First-principles data

Formula, Symmetry, measured, Theory, Calculated direct band gap [eV]
lutetium manganite (LuMnO3), P63cm, "LuMnO3 (P63cm): smallest direct gap = 1.5 eV (film, direct Tauc plot)", vdW-DF3-opt2, 0.58